{"compound": "CsCl₂", "space_group": "C2/m, #12", "method": "PET-OMAD-S (machine-learned potential)", "remark": "without LO-TO splitting", "highest-frequency Γ mode without LO–TO splitting [cm^-1]": 350}
{"compound": "Sc2CdIn", "space_group": "Fm-3m", "method": "SevenNet-0 (machine-learned potential)", "remark": "without LO-TO splitting", "highest-frequency Γ mode without LO–TO splitting [cm^-1]": 140}
{"compound": "B1 scandium(III) nitride", "system": "+3% biaxial strain parallel to (110), zero out-of-plane strain", "measured": "ScN (Fm-3m): highest zone-centre phonon 340.7 cm⁻¹ (film, spectroscopic ellipsometry)", "method": "r2SCAN meta-GGA", "remark": "without LO-TO splitting", "highest-frequency Γ mode without LO–TO splitting [cm^-1]": 259}
{"compound": "Zr₄V₃CrGe₄", "space_group": "C2/m, #12", "system": "pressure: 5 GPa", "method": "PET-OMAD-S (machine-learned potential)", "remark": "without LO-TO splitting", "highest-frequency Γ mode without LO–TO splitting [cm^-1]": 312}
{"compound": "Pd₂Ag₂Zn", "space_group": "I4/mmm, #139", "method": "r2SCAN meta-GGA", "remark": "without LO-TO splitting", "highest-frequency Γ mode without LO–TO splitting [cm^-1]": 214}
{"compound": "AlBN2", "space_group": "P-4m2", "system": "+1.5% biaxial strain in the (110) plane, other dimensions held", "method": "PET-MAD-S 1.6 (machine-learned potential)", "remark": "without LO-TO splitting", "highest-frequency Γ mode without LO–TO splitting [cm^-1]": 935}
{"compound": "Cs₅CuO₂Te", "space_group": "P4/mmm, #123", "system": "pressure: 1 GPa", "method": "GGA-PBEsol", "remark": "without LO-TO splitting", "highest-frequency Γ mode without LO–TO splitting [cm^-1]": 624}
{"compound": "SnGeSi", "space_group": "P3m1, #156", "method": "DFT-LDA", "remark": "without LO-TO splitting", "highest-frequency Γ mode without LO–TO splitting [cm^-1]": 411}
{"compound": "LuMoO₄Cl", "space_group": "P1̄, #2", "method": "B3LYP", "remark": "without LO-TO splitting", "highest-frequency Γ mode without LO–TO splitting [cm^-1]": 973}
{"compound": "SrNiAu₂", "space_group": "R3m, #160", "method": "GGA-PBEsol", "remark": "without LO-TO splitting", "highest-frequency Γ mode without LO–TO splitting [cm^-1]": 204}
{"compound": "Ta₂PtAl₃", "space_group": "P3m1, #156", "method": "EAM (force field)", "remark": "doubtful: it relaxed to a cell whose proportions differ from the given one's by over 8%; without LO-TO splitting", "highest-frequency Γ mode without LO–TO splitting [cm^-1]": 277}
{"compound": "InAlAsSb", "space_group": "Pmm2", "system": "+2.4% uniaxial strain along [010], other dimensions held", "method": "GGA-PBEsol", "remark": "without LO-TO splitting", "highest-frequency Γ mode without LO–TO splitting [cm^-1]": 321}
{"compound": "ceria (cerium(IV) oxide)", "space_group": "Fm3̄m, #225", "measured": "highest zone-centre phonon 462 cm⁻¹ (cubic fluorite, powder, Raman spectroscopy)", "method": "GGA-PBEsol", "remark": "without LO-TO splitting", "highest-frequency Γ mode without LO–TO splitting [cm^-1]": 435}
{"compound": "TaW₂Mo₃", "space_group": "P4/mmm, #123", "method": "PET-MAD-S 1.6 (machine-learned potential)", "remark": "without LO-TO splitting", "highest-frequency Γ mode without LO–TO splitting [cm^-1]": 238}
{"compound": "ScInN2", "space_group": "P4/nmm", "method": "GGA-PBEsol", "remark": "without LO-TO splitting", "highest-frequency Γ mode without LO–TO splitting [cm^-1]": 588}
{"compound": "ordered CsK₁.₅Na₀.₅H₂Cl", "space_group": "C2, #5", "method": "PET-MAD-S 1.6+D3(BJ) (machine-learned potential)", "remark": "without LO-TO splitting", "highest-frequency Γ mode without LO–TO splitting [cm^-1]": 928}
{"compound": "Ti₂FeB₆", "space_group": "R3̄m, #166", "method": "GGA-PBEsol", "remark": "without LO-TO splitting", "highest-frequency Γ mode without LO–TO splitting [cm^-1]": 940}
{"compound": "Rb₃TaS₂Se₂", "space_group": "Fmm2, #42", "method": "PET-OMAD-S (machine-learned potential)", "remark": "without LO-TO splitting", "highest-frequency Γ mode without LO–TO splitting [cm^-1]": 426}
{"compound": "Ca₂SbBr", "space_group": "P4/mmm, #123", "method": "SOGGA", "remark": "without LO-TO splitting", "highest-frequency Γ mode without LO–TO splitting [cm^-1]": 207}
{"compound": "Pb₃GeSe₄", "space_group": "R3̄m, #166", "method": "PET-MAD-S 1.6 (machine-learned potential)", "remark": "without LO-TO splitting", "highest-frequency Γ mode without LO–TO splitting [cm^-1]": 176}
{"compound": "Ta₂AlCo₅", "space_group": "C222, #21", "system": "+2.4% axial strain in the [100] direction", "method": "MACE-MPA-0 (machine-learned potential)", "remark": "without LO-TO splitting", "highest-frequency Γ mode without LO–TO splitting [cm^-1]": 322}
{"compound": "Bi4Se3O4", "space_group": "Amm2", "system": "-3.6% biaxial strain in the (010) plane", "method": "SevenNet-0 (machine-learned potential)", "remark": "without LO-TO splitting", "highest-frequency Γ mode without LO–TO splitting [cm^-1]": 385}
{"compound": "PdNi₂Ge₄", "space_group": "R3̄m, #166", "method": "r2SCAN meta-GGA", "remark": "without LO-TO splitting", "highest-frequency Γ mode without LO–TO splitting [cm^-1]": 265}
{"compound": "AgCuAl₄", "space_group": "P4/mcc, #124", "method": "GGA-PBEsol", "remark": "without LO-TO splitting", "highest-frequency Γ mode without LO–TO splitting [cm^-1]": 310}